Simulation summary

[WC] C1 Hf2 N2 Zr1 [Imm2], (010) face, 9.2 Å film: electronic density of states near the Fermi level (within about 0.2 eV) = 0.227 states/eV per atom
[PBE] AgCuBr2 (silver copper bromide) [R3m], Mn substituting for Ag, 1 in 7: unit-cell parameter a = 4.175 angstrom, unit-cell edge length c = 21.41 angstrom, ⟨d⟩ from the doped site to its 4 NNs = 2.540 angstrom, ΔV_atom/V_atom = -0.017 %
[PBE+D3(BJ)] cubic BAs [F-43m], (110) face, 13.5 Å film (remark: doubtful: it includes the strain energy of another functional's geometry): specific surface energy = 1.91 J/m²
[r2SCAN] cubic antiperovskite Na3OCl, neutral O interstitial, 40-atom cell (remark: doubtful): maximum atom-resolved spin moment = 0.879 μB
[LDA] antifluorite Li2Te [Fm-3m], (111) surface, 11.2 Å film: ionization potential (IP) = 4.82 eV
[PBE] CoNi3Si4 (cobalt nickel silicide), film, in (100) orientation,, about 8 Å thick (on the ordered crystal's own axes): electronic density of states near the Fermi level (within about 0.2 eV) = 0.481 states/eV per atom
[rSCAN] chalcopyrite CuGaS2, neutral H at an interstitial site, 32-atom cell (remark: doubtful): net μ_spin per cell = 1 μB
[rev-vdW-DF2] PbBr2 (lead bromide) [Cmce], free-standing 2D crystal, 2 layers: electron affinity χ = 4.47 eV
[LDA] BiSbI6 [P312] (remark: doubtful: it includes the strain energy of another functional's geometry): ΔEf = -0.77 eV per atom
[HSE06@PBE] r-BN [R3m]: computed min. direct gap = 6.120 eV [experimental value: BN (hexagonal layered, P63/mmc): smallest direct gap 6.36 eV (film, 300 K, photocurrent excitation spectroscopy)]
[LDA] Pb1 S1 Se1 Sn1, neutral Pb-on-Se antisite in a sheet, 36-atom cell, from the pure elements: energy of formation = 2.68 eV
[PBEsol] h-TiAl2, (100) face, 5.9 Å film: WF = 4.25 eV